DFT results

At the PET-OMAD-S (machine-learned potential) level, NaAsF₆ [Fm-3m] shows a bulk modulus B0 of 21 GPa.
At the SevenNet-l3i5 (machine-learned potential) level, NbTa₂K₃O₉ [P4/mmm] (sheared by +2.25% between the [100] and [001] axes) shows a lowest Γ-point phonon frequency excluding acoustic modes (imaginary reported as negative) of -169.5 cm^-1.
Measurements on In0.5Al0.5P (zincblende random alloy, F-43m) find a smallest direct gap of 2.6 eV (film, low-temperature optical absorption). At the B3PW91 level, InAlP2 [P-4m2] (+0.5% biaxial strain in the (001) plane) shows a computed Eg of 2.77 eV.
At the PET-OMat-S (machine-learned potential) level, NiCoFe [I4mm] shows a lowest Γ-point phonon frequency excluding acoustic modes (imaginary reported as negative) of 146.3 cm^-1.